First-principles data

Compound; Symmetry; Functional; Atomic volume [Å^3/atom]; experimental value
YAlAs₂; Pnma; r2SCAN+rVV10; 24.8; -
BaLaO2; Fd-3m; r2SCAN meta-GGA; 18.9; -
CdTh₅Te₄; P4/mmm; r2SCAN+rVV10; 28.4; -
TiW3Si2; C2/c; r2SCAN meta-GGA; 14.5; -
Li2NiP4O12; P-1; HSE06 hybrid DFT; 13.2; -
Bi₂NiS₄; R3̄m; r2SCAN+rVV10; 22.4; -
Hf₄NiB; Pc; r2SCAN meta-GGA; 17.2; -
Ga4Al2Te3S3; Cm; r2SCAN+rVV10; 25.9; -
Zr3WN6; Ia-3; r2SCANh; 12.4; -
V2OCl4; C2/m; HSE06+D3; 19.5; -
CrMoF₇; P2₁; r2SCAN+U+rVV10; 13.2; -
Al₂RhO₅; P2₁/c; r2SCAN meta-GGA; 9.2; -
Ni₂GeTe₅; R3̄m; r2SCAN+rVV10; 23.8; -
Ba₃B₁₇O₄; Pmn2₁; r2SCAN meta-GGA; 10.6; -
LaRuSi; P4/nmm; r2SCAN+rVV10; 21.2; volume 20.92 Å³/atom (diffraction)
Ca₂RuTcO₆; P2₁/c; r2SCAN meta-GGA; 11.4; -
SiTeSe; I4₁/acd; r2SCAN+rVV10; 30.2; -
SrPtSe₂; P2₁/m; r2SCAN meta-GGA; 26.8; -
BiTiRuO6; P312; r2SCAN meta-GGA; 12.7; -
K4MgTi3S8; R-3m; r2SCAN meta-GGA; 21.3; -
Mn5Al2Si3; Cmmm; r2SCAN meta-GGA; 12.6; -
AcVGe₃; P6₃/mmc; DFT (PBEsol); 19.7; -
PrPtSi; P6₃/mmc; r2SCAN meta-GGA; 21.8; -
CuScF₆; Cm; r2SCAN+U; 17.6; -